Relaxed structures from a DFT study of Ti on Ce's site in CeO2 (Fm-3m)

They can include metastable forms and reference structures, such as a clean host or a free molecule. Learned potentials proposed many of the starting structures, and made any amorphous part.

A periodic cell (Ce38O78Ti, charge +4), relaxed in r2SCAN with forces of up to 0.11 eV/Å left:
117
Lattice="-8.1565 5.4377 8.1565 -8.1565 -8.1565 5.4377 8.1565 5.4377 8.1565" pbc="T T T"
O -1.292 -1.338 1.268
Ce -2.766 -0.053 2.74
O -1.375 1.362 3.886
O -4.075 -4.083 4.117
O -4.088 -1.373 4.066
O -1.392 -1.365 4.078
O -4.088 1.322 4.076
O 1.338 1.374 4.132
Ce -5.447 -0.017 5.436
Ce -0.01 0.008 5.427
Ce -2.7 2.698 5.392
Ce 2.713 2.704 5.45
Ce -2.716 -2.729 5.457
Ce -5.399 -5.386 5.551
O -1.362 1.353 6.7
O -4.069 4.043 6.745
O -4.091 -4.082 6.825
O -6.814 -4.006 6.787
O -4.082 -1.361 6.788
O -6.816 -1.329 6.787
O -4.071 1.339 6.801
O -6.795 1.396 6.782
O 1.354 1.355 6.801
O -6.828 4.144 6.844
O -1.356 4.082 6.779
O 1.377 4.093 6.788
O 4.115 4.08 6.793
O -6.649 -6.667 6.927
O -1.362 -1.367 6.871
Ce -2.739 -0.003 8.139
Ce -5.401 2.681 8.142
Ce 0.001 2.758 8.101
Ti -8.121 4.752 8.098
Ce -2.738 5.424 8.149
Ce -8.067 -5.381 8.178
Ce -5.454 -2.678 8.154
Ce -8.166 0.006 8.152
O -1.358 1.386 9.443
O -6.897 4.09 9.398
O -9.483 -4.065 9.512
O -6.778 -4.064 9.507
O -4.07 -4.07 9.529
O -4.099 -1.379 9.502
O -9.52 -1.339 9.514
O -6.81 -1.339 9.513
O -4.074 1.344 9.514
O -9.542 1.371 9.53
O -6.792 1.374 9.52
O 1.345 1.382 9.486
O -4.127 4.068 9.492
O -1.392 4.084 9.493
O 1.37 4.084 9.498
O 4.099 4.065 9.522
O -1.388 -1.354 9.71
Ce -0.012 0.144 10.741
Ce -2.808 -2.792 10.803
Ce -2.756 2.746 10.848
Ce -0.005 5.402 10.845
Ce -8.165 -2.704 10.869
Ce -10.903 0.002 10.886
Ce -5.46 0.008 10.864
Ce -8.178 2.69 10.896
Ce 2.716 2.703 10.885
Ce -5.45 5.485 10.869
O -12.508 -1.385 12.231
O -9.601 -1.361 12.229
O -6.768 -1.355 12.233
O -3.926 -1.328 12.213
O -1.421 1.214 12.185
O 1.353 1.21 12.206
O -9.532 1.353 12.246
O -6.833 1.366 12.238
O -4.148 1.419 12.238
O -1.379 4.007 12.219
O 1.346 4.002 12.228
O -6.829 4.094 12.212
O -4.101 4.106 12.213
O -4.093 6.81 12.232
O -1.36 6.757 12.223
O 1.345 6.753 12.217
O 0.158 -1.556 12.75
O -1.182 -1.703 13.331
Ce -5.427 -2.718 13.594
Ce -8.168 0.002 13.605
Ce -2.89 0.184 13.625
Ce -0.021 2.713 13.587
Ce -5.501 2.768 13.596
Ce -2.739 5.423 13.585
Ce -0.003 8.089 13.554
O -1.274 -1.303 14.714
O -12.162 -1.363 14.944
O -9.485 -1.371 14.943
O -6.77 -1.369 14.939
O -4.142 1.405 14.948
O -1.405 1.382 14.944
O -4.096 4.1 14.943
O -1.36 4.08 14.938
O -1.373 6.793 14.944
O -4.044 -1.335 14.959
O -9.521 1.36 14.979
O -6.837 1.366 14.972
O -6.822 4.082 15.009
O -4.089 6.797 14.973
O -1.24 9.484 15.006
Ce -10.858 -0.029 16.307
Ce -5.463 -0.033 16.302
Ce -8.166 2.7 16.344
Ce -2.694 2.75 16.307
Ce -5.433 5.436 16.308
Ce -2.733 8.114 16.318
O -4.061 1.33 17.642
O -9.525 1.338 17.693
O -6.786 1.321 17.676
O -4.065 4.045 17.661
O -4.097 6.776 17.691
O -6.792 4.079 17.857
Ce -5.352 2.623 18.942

A periodic cell (Ce38O78Ti, charge +1, atomic moments summing to 0.9 μB), relaxed in r2SCAN:
117
Lattice="-8.1565 5.4377 8.1565 -8.1565 -8.1565 5.4377 8.1565 5.4377 8.1565" pbc="T T T"
O -1.541 -1.536 1.544
Ce -2.748 -0.081 2.728
O -1.35 1.352 3.871
O -4.086 -4.087 4.11
O -4.079 -1.382 4.076
O -4.079 1.334 4.088
O -1.359 -1.355 4.171
O 1.36 1.367 4.16
Ce -5.438 -0.006 5.445
Ce 0.005 -0.001 5.435
Ce -2.708 2.71 5.409
Ce -5.432 -5.446 5.489
Ce -2.72 -2.731 5.467
Ce 2.74 2.723 5.463
O -1.361 1.358 6.718
O -6.747 4.037 6.739
O -4.08 -4.086 6.832
O -6.801 -4.004 6.793
O -4.075 -1.357 6.803
O -6.802 -1.338 6.803
O -6.799 1.352 6.802
O -4.082 1.367 6.797
O 1.358 1.358 6.837
O -4.046 4.075 6.783
O -1.334 4.076 6.802
O 1.406 4.081 6.802
O 4.175 4.079 6.812
O -1.352 -1.36 6.857
O -6.625 -6.627 6.971
Ce -5.443 2.728 8.133
Ce -8.076 -5.409 8.162
Ce -5.425 -2.697 8.172
Ce -8.16 0 8.161
Ce -2.721 0.008 8.16
Ce 0.001 2.717 8.157
Ce -2.718 5.435 8.157
Ce 2.721 5.44 8.162
O -7.027 4.303 9.281
O -9.494 -4.085 9.528
O -6.779 -4.066 9.514
O -4.065 -4.058 9.544
O -9.516 -1.388 9.519
O -6.796 -1.321 9.522
O -4.069 -1.347 9.527
O -9.509 1.29 9.516
O -6.794 1.45 9.525
O -4.079 1.365 9.507
O -1.358 1.355 9.493
O 1.352 1.356 9.537
O -4.176 4.077 9.518
O -1.411 4.076 9.52
O 1.312 4.077 9.517
O 3.993 4.075 9.515
O -1.358 -1.361 9.568
Ce -8.159 -2.715 10.883
Ce -2.722 -2.708 10.899
Ce -10.889 -0.016 10.891
Ce -5.454 0.024 10.872
Ce -0.014 0 10.893
Ce -8.205 2.725 10.879
Ce -2.74 2.737 10.867
Ce 2.7 2.692 10.888
Ce -0.002 5.432 10.879
Ce -5.446 5.486 10.875
O -12.304 -1.363 12.235
O -9.549 -1.361 12.241
O -6.822 -1.358 12.242
O -4.115 -1.345 12.234
O -1.425 -1.299 12.248
O 1.348 1.265 12.242
O -9.527 1.362 12.248
O -6.809 1.362 12.244
O -4.09 1.374 12.227
O -1.375 1.388 12.219
O 1.355 4.036 12.241
O -6.799 4.083 12.155
O -4.078 4.098 12.24
O -1.362 4.087 12.24
O -4.079 6.815 12.245
O -1.355 6.794 12.238
O 1.361 6.785 12.24
Ce -8.15 0.003 13.604
Ce -2.749 0.03 13.563
Ce -5.447 2.731 13.59
Ce -0.007 2.717 13.596
Ce -2.723 5.44 13.6
Ce 0.021 8.147 13.6
O -1.034 -1.68 14.412
O -4.09 1.369 14.938
O -6.799 4.079 14.947
O -12.157 -1.37 14.955
O -9.467 -1.361 14.959
O -6.734 -1.361 14.958
O -3.957 -1.351 14.964
O -1.369 1.255 14.961
O -9.512 1.36 14.995
O -6.801 1.363 14.958
O -4.078 4.08 14.959
O -1.36 4.056 14.957
O -4.083 6.793 14.976
O -1.367 6.841 14.954
O -1.132 9.659 15.147
Ti 0.178 10.697 16.092
Ce -10.859 0.001 16.34
Ce -5.421 -0.008 16.308
Ce -8.151 2.718 16.333
Ce -2.714 2.708 16.317
Ce -5.436 5.435 16.325
Ce -2.709 8.148 16.366
O -4.066 1.34 17.664
O -6.787 1.353 17.653
O -6.792 4.085 17.735
O -4.073 4.059 17.671
O -4.078 6.789 17.698
O -9.514 1.356 17.756
Ce -5.432 2.697 19.035
O -6.95 3.856 20.569

A periodic cell (Ce38O78Ti, charge +3, atomic moments summing to 0.9 μB), relaxed in r2SCAN:
117
Lattice="-8.1565 5.4377 8.1565 -8.1565 -8.1565 5.4377 8.1565 5.4377 8.1565" pbc="T T T"
O -1.431 -1.46 1.414
Ce -2.748 -0.01 2.752
O 1.368 1.365 3.831
O -1.37 1.39 4.049
O -4.021 -4.027 4.075
O -4.067 -1.343 4.078
O -1.333 -1.338 4.088
O -4.077 1.345 4.079
Ce -5.266 -5.267 5.416
Ce -5.442 -0.009 5.436
Ce 0.006 0.001 5.431
Ce -2.716 2.71 5.45
Ce 2.737 2.735 5.426
Ce -2.668 -2.673 5.461
O -7.037 -7.052 5.581
O -9.277 -7.075 6.699
O 1.356 1.36 6.687
O -6.758 -4.23 6.816
O -4.018 -4.023 6.801
O -6.795 -1.425 6.802
O -4.075 -1.335 6.806
O -1.339 -1.342 6.779
O -6.809 1.334 6.816
O -4.1 1.386 6.791
O -1.362 1.362 6.777
O -6.761 4.068 6.77
O -4.056 4.092 6.801
O -1.354 4.094 6.801
O 1.386 4.079 6.799
O 4.117 4.056 6.781
Ce -2.744 0.015 8.143
Ce -5.472 2.739 8.123
Ce -0.007 2.743 8.127
Ce -8.213 -5.368 8.217
Ce -5.426 -2.704 8.184
Ce -8.161 -0.007 8.169
Ce 2.725 5.429 8.152
Ti -8.509 5.033 8.45
O -9.511 -4.073 9.512
O -6.815 -4.058 9.532
O -4.08 -4.078 9.512
O -9.511 -1.369 9.518
O -4.075 -1.356 9.532
O -6.79 -1.322 9.519
O -1.363 -1.338 9.47
O -9.527 1.321 9.536
O -6.807 1.443 9.535
O -4.095 1.376 9.501
O -1.383 1.378 9.506
O 1.323 1.366 9.453
O -4.161 4.089 9.529
O -1.403 4.095 9.508
O 1.334 4.082 9.512
O 4.048 4.062 9.516
O -7.044 4.284 9.466
Ce -0.09 0.055 10.812
Ce -8.151 -2.696 10.899
Ce -2.697 -2.674 10.902
Ce -10.859 -0.016 10.863
Ce -5.43 0.016 10.876
Ce -8.151 2.676 10.929
Ce -2.728 2.725 10.868
Ce 2.701 2.734 10.852
Ce -5.369 5.374 10.949
Ce -0.01 5.44 10.887
O -1.38 -1.277 12.148
O -9.532 -1.354 12.249
O -6.801 -1.36 12.247
O -4.082 -1.371 12.246
O -12.264 -1.329 12.231
O -4.053 1.342 12.231
O 1.393 1.333 12.207
O -1.345 1.4 12.224
O -4.062 4.073 12.237
O -1.347 4.088 12.24
O 1.359 4.06 12.235
O -1.345 6.813 12.248
O -6.782 1.348 12.253
O -9.483 1.369 12.269
O -6.758 4.06 12.254
O -4.062 6.776 12.264
O 1.364 6.793 12.252
Ce -2.689 -0.032 13.54
Ce -10.89 -2.704 13.598
Ce -8.15 -0.001 13.62
Ce -5.42 2.689 13.627
Ce 0.014 2.706 13.582
Ce -2.692 5.434 13.611
Ce 0.039 8.168 13.624
O -4.061 1.344 14.943
O -6.782 -1.366 14.961
O -3.988 -1.37 14.959
O -12.387 -1.323 14.987
O -9.572 -1.348 14.969
O -1.348 1.276 14.954
O -9.487 1.37 15.021
O -6.782 1.356 14.963
O -6.797 4.077 15.014
O -4.072 4.07 14.956
O -1.344 4.053 14.952
O -4.096 6.781 14.969
O -1.372 6.821 14.966
O -1.275 9.611 15.192
Ce -5.425 -0.021 16.301
Ce -8.149 2.719 16.344
Ce -2.723 2.718 16.299
Ce -5.447 5.421 16.321
Ce -2.777 8.098 16.315
Ce -10.858 0.012 16.361
O -6.773 1.347 17.657
O -4.07 1.336 17.674
O -4.072 4.038 17.658
O -4.107 6.766 17.678
O -9.508 1.371 17.784
O -6.794 4.078 17.832
Ce -5.392 2.63 18.989
O -6.799 4.082 20.606

A periodic cell (Ce19O40Ti), relaxed in r2SCAN with forces of up to 0.24 eV/Å left:
60
Lattice="-2.7188 5.4377 8.1565 8.1565 5.4377 2.7188 -8.1565 5.4377 -2.7188" pbc="T T T"
O -6.937 6.616 -1.6
O -4.124 6.814 -1.335
Ce -5.432 5.387 -0.009
Ce 0.014 5.431 0.013
Ce -2.68 8.174 0.031
Ce -2.681 2.693 0.058
O -4.068 4.056 1.348
O -6.786 6.805 1.268
O 1.361 3.985 1.379
O -1.348 4.106 1.382
O 4.061 4.104 1.378
O 1.409 6.717 1.354
O -4.066 6.773 1.409
O -1.325 6.785 1.355
O -4.098 9.498 1.365
O -1.392 9.473 1.405
O 1.476 9.39 1.468
Ce -0.048 2.689 2.717
Ce 2.729 5.419 2.731
Ce -2.708 5.454 2.728
Ce -5.441 8.141 2.719
Ce 0.001 8.188 2.688
Ce -2.68 10.867 2.694
O -1.348 4.067 4.135
O 1.354 4.082 4.088
O -1.363 6.801 4.075
O 1.355 6.795 4.08
O 4.054 6.776 4.075
O -6.845 9.496 4.073
O -4.093 9.524 4.079
O -1.35 9.526 4.109
O 1.367 9.54 4.131
O -1.348 12.228 4.13
O -4.078 12.252 4.094
O -4.081 6.816 4.153
O 6.718 6.873 4.177
O -9.652 9.776 4.241
Ce 0.033 5.441 5.409
Ce 2.724 8.148 5.437
Ce -2.711 8.193 5.404
Ce -5.44 10.871 5.447
Ce 0.014 10.9 5.451
Ce -2.759 13.598 5.468
O 1.367 6.786 6.805
O -1.32 6.854 6.769
O -4.053 9.433 6.796
O -6.748 9.529 6.799
O 1.383 9.496 6.839
O 4.096 9.536 6.769
O -1.334 9.566 6.813
O -4.078 12.155 6.805
O 1.367 12.216 6.776
O -1.356 12.344 6.825
O -3.821 6.629 6.954
Ti -2.396 5.745 7.851
Ce 0.042 8.182 8.188
Ce 2.75 10.833 8.181
Ce 0.017 13.597 8.21
O 3.994 9.4 9.438
O 1.466 12.255 9.514

A periodic cell (Ce19O40Ti), relaxed in r2SCAN with forces of up to 0.17 eV/Å left:
60
Lattice="-2.7188 5.4377 8.1565 8.1565 5.4377 2.7188 -8.1565 5.4377 -2.7188" pbc="T T T"
O -6.897 6.607 -1.572
O -4.108 6.802 -1.331
Ce -5.424 5.368 0.005
Ce 0.016 5.412 0.018
Ce -2.683 8.155 0.036
Ce -2.68 2.669 0.051
O -6.786 6.792 1.285
O -4.065 4.036 1.352
O 1.355 3.968 1.386
O -1.356 4.063 1.399
O 4.045 4.095 1.386
O 1.404 6.7 1.357
O -4.066 6.76 1.415
O -1.327 6.753 1.369
O -1.383 9.444 1.408
O -4.095 9.487 1.37
O 1.484 9.368 1.499
Ce -0.038 2.671 2.726
Ce -2.712 5.431 2.739
Ce 2.726 5.404 2.744
Ce -5.442 8.137 2.724
Ce 0.005 8.17 2.702
Ce -2.673 10.847 2.689
O 1.352 4.069 4.097
O -4.081 6.808 4.147
O -1.363 6.787 4.09
O 1.361 6.783 4.089
O 4.081 6.765 4.088
O 6.786 6.806 4.118
O -6.863 9.484 4.08
O -4.095 9.512 4.083
O -1.352 9.513 4.109
O -4.082 12.241 4.103
O -1.356 12.215 4.107
O -1.348 4.052 4.161
O 1.364 9.526 4.15
O -9.694 9.795 4.285
Ce 0.02 5.43 5.427
Ce 2.727 8.135 5.447
Ce -2.714 8.184 5.411
Ce -5.435 10.859 5.449
Ce 0.011 10.887 5.453
Ce -2.77 13.587 5.472
O 1.359 6.768 6.809
O -1.337 6.869 6.792
O -4.051 9.414 6.807
O -6.741 9.519 6.799
O 1.386 9.486 6.845
O 4.097 9.525 6.768
O -1.331 9.573 6.815
O -4.071 12.134 6.817
O 1.366 12.204 6.784
O -1.354 12.352 6.819
O -3.838 6.615 6.926
Ti -2.422 5.771 7.891
Ce 0.044 8.172 8.187
Ce 2.748 10.82 8.184
Ce 0.012 13.59 8.223
O 3.964 9.368 9.428
O 1.457 12.24 9.519

A periodic cell (Ce19O40Ti), relaxed in r2SCAN with forces of up to 0.19 eV/Å left:
60
Lattice="-2.7188 5.4377 8.1565 8.1565 5.4377 2.7188 -8.1565 5.4377 -2.7188" pbc="T T T"
O -4.085 4.085 -1.356
O -4.09 6.793 -1.356
O -6.815 6.812 -1.344
Ce -2.75 2.737 0.003
Ce -5.486 5.437 -0.033
Ce -2.744 8.146 0.003
O -1.301 9.637 1.242
O 1.348 6.782 1.35
O -4.089 4.075 1.376
O -1.374 4.053 1.355
O 1.349 4.086 1.35
O 4.087 4.071 1.364
O -6.81 6.797 1.367
O -4.087 6.804 1.377
O -1.373 6.827 1.355
O 4.086 6.806 1.364
O -4.059 9.514 1.37
O 1.357 9.487 1.383
Ce 0.035 2.702 2.698
Ce -2.733 5.439 2.726
Ce 2.71 5.438 2.723
Ti 7.693 5.455 2.719
Ce -5.449 8.158 2.731
Ce 0.036 8.176 2.696
Ce -2.736 10.876 2.736
O 6.848 6.686 3.961
O -9.518 9.486 4.044
O -1.366 9.511 4.036
O -1.367 12.242 4.036
O -1.371 4.081 4.059
O 1.366 4.071 4.069
O -4.096 6.797 4.129
O -1.369 6.796 4.062
O 1.367 6.805 4.069
O 4.096 6.802 4.09
O -6.802 9.52 4.081
O -4.078 9.518 4.082
O 1.346 9.518 4.089
O -4.081 12.232 4.082
Ce -2.688 8.13 5.449
Ce -5.446 10.876 5.432
Ce -0.007 10.875 5.434
Ce -0.045 5.436 5.463
Ce 2.706 8.155 5.45
Ce -2.687 13.622 5.451
O -1.379 6.81 6.773
O 1.347 6.793 6.8
O -4.094 9.486 6.796
O -1.381 9.519 6.781
O 1.342 9.516 6.799
O 4.059 9.517 6.848
O -1.382 12.224 6.781
O 1.344 12.232 6.796
O -4.095 12.27 6.798
O -4.033 6.686 6.919
Ce -2.731 10.875 8.149
Ce -0.053 8.109 8.152
Ce 2.682 10.874 8.153
Ce -0.049 13.637 8.151
O 4.132 9.638 9.637

A periodic cell (Ce19O40Ti, charge +4), relaxed in r2SCAN:
60
Lattice="-2.7188 5.4377 8.1565 8.1565 5.4377 2.7188 -8.1565 5.4377 -2.7188" pbc="T T T"
O -4.125 4.105 -1.333
O -4.28 6.846 -1.325
Ce -2.752 2.78 -0.091
Ce -0.015 5.448 0.022
Ce -2.774 8.13 0.045
Ce -5.394 5.378 0.088
Ti -0.06 10.193 0.097
O -0.207 1.166 0.874
O -6.803 6.825 1.184
O -1.347 9.545 1.345
O 1.22 9.468 1.34
O -1.371 3.979 1.41
O 1.407 3.966 1.402
O -4.1 4.077 1.375
O -4.089 6.75 1.377
O 1.33 6.735 1.361
O 4.009 6.844 1.352
O -4.103 9.482 1.396
O -1.378 6.78 1.465
Ce 2.759 5.463 2.733
Ce -5.459 8.15 2.721
Ce -0.01 2.878 2.845
Ce -2.722 5.442 2.772
Ce -0.007 8.104 2.808
Ce -2.814 10.803 2.817
O -1.397 12.263 3.899
O -4.052 6.823 4.044
O 1.346 4.125 4.129
O 1.469 6.805 4.091
O 4.348 6.781 4.082
O -4.15 9.524 4.119
O -1.422 9.518 4.089
O 1.342 9.516 4.089
O -6.855 9.554 4.107
O -4.128 12.223 4.116
O -1.34 4.108 4.168
O -9.61 9.56 4.205
O -1.31 6.819 4.294
Ce -0.028 10.902 5.392
Ce 0.035 5.433 5.495
Ce -2.817 8.224 5.462
Ce 2.751 8.172 5.459
Ce -5.51 10.932 5.468
Ce -2.755 13.598 5.453
O -4.223 6.952 6.69
O -1.403 12.269 6.735
O 1.336 12.277 6.738
O 1.312 6.877 6.807
O -4.099 9.612 6.826
O -1.332 9.587 6.798
O 1.408 9.604 6.774
O -4.176 12.281 6.849
O 4.1 9.522 6.858
O -1.473 6.885 7.089
Ce 0.147 8.385 8.126
Ce -0.029 13.574 8.142
Ce 2.756 10.971 8.167
O -1.576 6.48 8.468
O 1.443 9.588 9.524
O 4.159 9.548 9.662

A periodic cell (Ce38O78Ti, charge +4), relaxed in r2SCAN with forces of up to 0.10 eV/Å left:
117
Lattice="-8.1565 5.4377 8.1565 -8.1565 -8.1565 5.4377 8.1565 5.4377 8.1565" pbc="T T T"
O -1.324 -1.31 1.324
Ce -2.798 -0.087 2.804
O -1.36 1.376 3.88
O 1.399 1.374 3.864
O -4.018 -4.04 4.073
O -4.075 -1.364 4.096
O -1.347 -1.368 4.076
O -4.084 1.326 4.09
Ce -5.266 -5.262 5.401
Ce -5.447 -0.018 5.449
Ce 0.02 -0.001 5.414
Ce -2.716 2.709 5.433
Ce 2.756 2.722 5.44
Ce -2.655 -2.698 5.476
O -6.981 -7.144 5.699
O -8.322 -6.998 6.277
O -1.346 1.359 6.704
O 1.367 1.354 6.697
O -6.741 -4.22 6.817
O -4.01 -4.038 6.799
O -6.786 -1.421 6.807
O -4.061 -1.346 6.813
O -1.323 -1.348 6.771
O -6.788 1.335 6.809
O -4.071 1.369 6.794
O -4.094 4.075 6.787
O -1.369 4.084 6.809
O 1.393 4.078 6.808
O 4.129 4.065 6.802
O -6.864 4.082 6.914
Ce -2.717 0 8.132
Ce 0.006 2.735 8.121
Ce 2.741 5.423 8.15
Ce -5.401 -2.7 8.187
Ce -8.152 -0.021 8.172
Ce -5.417 2.674 8.161
Ti -8.189 4.741 8.231
Ce -8.142 -5.289 8.275
O -9.496 -4.051 9.543
O -4.066 -4.088 9.518
O -6.784 -1.352 9.524
O -4.062 -1.36 9.525
O -1.339 -1.351 9.455
O -9.507 -1.344 9.52
O -9.522 1.38 9.542
O -6.8 1.355 9.537
O -4.081 1.366 9.5
O -1.372 1.37 9.482
O 1.329 1.358 9.458
O 4.073 4.042 9.539
O -6.908 4.054 9.491
O -4.107 4.087 9.529
O -1.374 4.09 9.506
O 1.352 4.076 9.51
O -6.791 -4.049 9.551
Ce -0.089 0.045 10.833
Ce 2.692 2.718 10.849
Ce -8.15 -2.683 10.923
Ce -2.702 -2.678 10.887
Ce -10.855 -0.014 10.863
Ce -5.445 -0.003 10.871
Ce -8.146 2.661 10.933
Ce -2.705 2.739 10.85
Ce 0.008 5.427 10.884
Ce -5.342 5.368 10.96
O -1.504 -1.237 12.099
O -4.145 -1.358 12.244
O -12.272 -1.332 12.227
O -4.059 1.363 12.217
O -1.34 1.419 12.213
O 1.403 1.364 12.206
O -4.064 4.072 12.237
O -1.342 4.087 12.239
O 1.357 4.066 12.239
O -1.338 6.8 12.247
O 1.367 6.787 12.239
O -9.541 -1.362 12.256
O -6.825 -1.361 12.257
O -9.479 1.349 12.272
O -6.782 1.357 12.268
O -6.766 4.077 12.263
O -4.046 6.764 12.262
O 1.269 -1.313 12.473
Ce -2.752 0.049 13.475
Ce -10.883 -2.713 13.595
Ce -8.141 -0.004 13.628
Ce -5.434 2.704 13.637
Ce 0.022 2.706 13.582
Ce -2.686 5.421 13.615
Ce 0.02 8.122 13.586
O -4.079 1.35 14.93
O -9.545 -1.358 14.968
O -6.707 -1.367 14.963
O -3.803 -1.384 14.955
O -12.387 -1.332 14.981
O -1.351 1.222 14.966
O -9.479 1.363 15.011
O -6.779 1.352 14.997
O -1.337 4.015 14.954
O -6.79 4.077 15.018
O -4.065 4.069 14.962
O -4.079 6.79 14.972
O -1.359 6.775 14.97
O -1.257 9.512 15.088
Ce -5.407 -0.015 16.319
Ce -2.72 2.714 16.304
Ce -5.436 5.423 16.325
Ce -2.756 8.105 16.319
Ce -10.85 0.003 16.354
Ce -8.137 2.708 16.352
O -6.747 1.338 17.721
O -4.055 1.334 17.669
O -9.496 1.356 17.745
O -4.069 4.03 17.667
O -4.097 6.759 17.675
O -6.779 4.074 17.861
Ce -5.39 2.667 19.017

A periodic cell (Ce38O78Ti, charge +3, atomic moments summing to 0.9 μB), relaxed in r2SCAN with forces of up to 0.11 eV/Å left:
117
Lattice="-8.1565 5.4377 8.1565 -8.1565 -8.1565 5.4377 8.1565 5.4377 8.1565" pbc="T T T"
O -1.301 -1.304 1.325
Ce -2.761 -0.078 2.768
O -1.371 1.363 3.923
O -4.102 -4.099 4.102
O -4.09 -1.387 4.075
O -1.394 -1.367 4.111
O -4.091 1.325 4.089
O 1.35 1.38 4.144
Ce -5.451 -0.027 5.446
Ce -0.013 0.01 5.433
Ce -2.717 2.711 5.41
Ce -5.481 -5.482 5.492
Ce -2.737 -2.76 5.46
Ce 2.727 2.703 5.465
O -1.358 1.352 6.724
O -4.109 -4.118 6.811
O -6.822 -4.047 6.796
O -6.816 -1.372 6.793
O -4.082 -1.378 6.792
O -6.792 1.315 6.783
O -4.061 1.333 6.809
O 1.36 1.36 6.82
O -6.767 3.961 6.772
O -4.07 4.058 6.774
O -1.35 4.076 6.794
O 1.392 4.094 6.803
O 4.146 4.084 6.804
O -6.776 -6.712 6.912
O -1.363 -1.372 6.892
Ti -7.871 4.985 7.919
Ce -5.444 -2.703 8.144
Ce -5.384 2.659 8.146
Ce 0.007 2.733 8.133
Ce -2.728 5.418 8.146
Ce -8.074 -5.377 8.217
Ce -8.159 0.005 8.151
Ce -2.717 -0.012 8.159
Ce 2.734 5.444 8.168
O -6.846 4.166 9.304
O -9.496 -4.06 9.529
O -6.784 -4.061 9.522
O -4.079 -4.082 9.528
O -4.086 -1.39 9.499
O -9.52 -1.338 9.518
O -6.804 -1.332 9.516
O -4.053 1.322 9.521
O -1.329 1.349 9.47
O -9.516 1.386 9.515
O -6.779 1.397 9.519
O 1.365 1.359 9.527
O -4.099 4.042 9.512
O -1.37 4.066 9.507
O 1.375 4.078 9.509
O 4.095 4.08 9.531
O -1.36 -1.379 9.747
Ce -2.789 -2.794 10.81
Ce 0.055 0.047 10.814
Ce -8.159 -2.7 10.885
Ce -10.897 0.007 10.889
Ce -5.457 0.007 10.863
Ce -8.191 2.733 10.852
Ce -2.732 2.727 10.852
Ce 2.719 2.694 10.885
Ce -0.002 5.403 10.854
Ce -5.457 5.473 10.859
O -12.354 -1.378 12.226
O -9.544 -1.361 12.233
O -6.752 -1.351 12.237
O -3.932 -1.326 12.214
O -1.406 1.193 12.199
O 1.342 1.25 12.229
O -9.543 1.361 12.232
O -6.838 1.375 12.229
O -4.146 1.417 12.236
O -1.377 3.996 12.229
O 1.345 4.019 12.236
O -6.832 4.103 12.157
O -4.101 4.105 12.225
O -1.365 6.742 12.22
O -4.093 6.805 12.228
O 1.344 6.77 12.222
O -1.141 -1.627 13.465
Ce -0.008 8.096 13.549
Ce -8.165 0.007 13.594
Ce -2.893 0.176 13.618
Ce -0.02 2.703 13.6
Ce -5.503 2.771 13.579
Ce -2.741 5.43 13.587
O -1.363 -1.323 14.748
O -12.23 -1.392 14.938
O -9.51 -1.377 14.943
O -6.777 -1.368 14.946
O -6.822 4.086 14.936
O -4.093 4.103 14.95
O -1.365 4.097 14.949
O -1.361 6.865 14.945
O -4.049 -1.331 14.966
O -9.531 1.349 14.961
O -6.836 1.366 14.965
O -4.146 1.413 14.956
O -1.405 1.363 14.957
O -4.069 6.81 14.966
O -1.151 9.685 14.994
Ce -10.88 -0.034 16.296
Ce -5.459 -0.015 16.319
Ce -8.159 2.697 16.326
Ce -2.716 2.751 16.329
Ce -5.418 5.449 16.303
Ce -2.678 8.182 16.345
O -9.544 1.315 17.676
O -6.809 1.348 17.671
O -4.084 1.35 17.667
O -6.781 4.091 17.701
O -4.075 4.07 17.673
O -4.068 6.807 17.683
Ce -5.431 2.693 19.014
O -7.094 3.77 20.518
